Calculations on Ge2Ga2O5 (P-3m1) with rev-vdW-DF2 yield an electron band mass of 0.98 m0.

With PBEsol, we obtain for Mn2PdNi5 (Pmmm) a magnetic moment of 1.15 Bohr magnetons per atom.

Calculations on Ba2H3NO6 (P-62m) (+1.2% biaxial strain in the (0001) plane) with SevenNet-0 (machine-learned potential) yield a volume per atom of 14.0 A^3/atom. In the lab, unstrained Ba2H3NO6 (P-62m) shows a volume of 13.09 Å³/atom (150 K, diffraction).

Calculations on CaSn2ZnO4 (I4mm) (+2% biaxial strain in the (001) plane) with PBE+D3(BJ) yield an average in-plane normal stress (+ tensile, − compressive) of 2.251 GPa.

Calculations on MgZn2O3 (Cmc21) (+1.5% shear strain between [010] and [100]) with HSE06@PBE yield a theoretical band gap of 3.58 eV. When MgZn2O3 (alloy, P63mc) is measured, the band gap is 3.99 eV (film, optical transmission).

Calculations on Co5Ni2SiGe3 (P-6m2) with WC (remark: doubtful: it includes the strain energy of another functional's geometry) yield an enthalpy of formation of -0.23 eV/atom.

Calculations on SrCaPd4As4 (C2/m) (on the lattice of SrCaNi4As4) with PBEsol yield a mean distance to the closest neighbouring atom of 2.521 Å and an average distance from the Pd site to its 4 nearest neighbors of 2.432 Å.

Calculations on ThCr2Si2-type BaRu2As2 (I4/mmm) with revPBE yield an enthalpy of formation of -0.67 eV/atom.

With PBEsol, we obtain for LaYGa2O6 (R32) (at 10 GPa) an electron band mass of 0.53 m0.

With PBEsol, we obtain for Na3SbO3 (I-43m) (at 9 GPa) a volume per atom of 13.1 A^3/atom.

With LDA, we obtain for 4H-ZnS (+1.5% biaxial strain in the (0001) plane, other dimensions held) a directionally averaged hole effective mass (harmonic mean) of 0.368 m0, a strain energy of 5.266 meV atom⁻¹ and an average in-plane normal stress (+ tensile, − compressive) of 2.902 GPa. Experimentally, unstrained ZnS (phase not stated) has a hole mass of 0.58 m_e.

Calculations on CuPt-ordered GaAlAs2 (R3m) with PBEsol yield a volume per atom of 23.3 A^3/atom.